| Compound | Symmetry | System | Functional | Remark | Net magnetic moment [μB/atom] | measured |
|---|---|---|---|---|---|---|
| Ir-Co-Pt compound IrCo2Pt | R-3m | (11-20) surface, slab thickness = 6.6 Å | HSE06 | - | 1.31 | - |
| Co-Ag-Cu compound CoAg3Cu2 | C2/m | (100) surface, slab thickness = 16.4 Å | r2SCAN | - | 0.31 | - |
| Ti-Rh-Co-Sn compound TiRhCoSn | F-43m | - | PBEsol | not the ground state | 0.45 | - |
| manganese iron arsenide (MnFeAs) | P-62m | (10-10) surface, slab thickness = 16.1 Å | HSE06 | - | 2.06 | - |
| DySI | Pmmn | sheet, 1 layer | HSE06+D3(BJ) | not the ground state | 1.67 | - |
| LaMn2SiN | Cmcm | (100) surface, slab thickness = 3.8 Å | r2SCAN | not the ground state | 1.14 | - |
| Co-Cu-Al compound Co3CuAl4 | P2/m | (110) surface, slab thickness = 4.6 Å | HSE06 | - | 0.46 | - |
| iron germanide (Fe3Ge) | Fm-3m | - | MS2 | doubtful: the cells may be in different spin or electronic states, so their differences needn't come from the stated change | 1.47 | saturation moment per atom = 1.323 μB (saturation magnetisation) |
| rhodium nickel germanide (Rh4Ni3Ge) | I4/mmm | (100) surface, slab thickness = 5.7 Å | HSE03 | - | 0.81 | - |
| BaSrOsRhO6 | R3 | - | OFR2 | - | 0.29 | - |
| MgNbCo2 | Fm-3m | (110) surface, 8.4 Å film | LDA | - | 0.00 | - |
| Ti4MnIr | P4/mmm | (101) surface, 11.5 Å film | PBEsol | - | 0.00 | - |
| Ca3MnGa3Ge2 | P-62m | (10-10) surface, 6.0 Å film | HSE06 | - | 0.46 | - |
| Cr3MoFe2 | Amm2 | - | r2SCAN | doubtful | 0.90 | - |
| Ca2SrFeO6 | I4/m | - | HSE06 | doubtful: the run may have ended in a false, metastable or unconverged electronic or spin state | 0.27 | - |
| Mn-Al compound MnAl | I41/amd | (101) surface, slab thickness = 9.9 Å | AM05 | - | 1.39 | - |
| vanadium ruthenium germanide (VRu3Ge2) | P4/mmm | (101) surface, slab thickness = 11.3 Å | r2SCAN | - | 0.00 | - |
| W2MoVO8 | Cmm2 | (010) surface, 3.4 Å film | PBEsol | - | 0.06 | - |
| Rb2IrO2F4 | C2/m | (110) surface, slab thickness = 5.2 Å | LDA | - | 0.11 | - |
| NaCoF3 | Pnma | (100) surface, 5.6 Å film | r2SCAN | not the ground state | 0.60 | - |
| vanadium selenide (V2Se3) | P-1 | - | HSE06 | not the ground state | 0.80 | - |
| Rh-Pd-Ni compound RhPd4Ni4 | I4/mmm | (110) surface, slab thickness = 11.2 Å | HSE06 | doubtful: the cells may be in different spin or electronic states, so their differences needn't come from the stated change | 0.75 | - |
| magnesium manganese fluoride (MgMnF4) | C2/c | (001) surface, slab thickness = 5.5 Å | PBEsol | - | 0.83 | - |
| rubidium silver nickel fluoride (Rb2AgNiF6) | Fm-3m | (110) surface, slab thickness = 5.9 Å | HSE06 | - | 0.10 | - |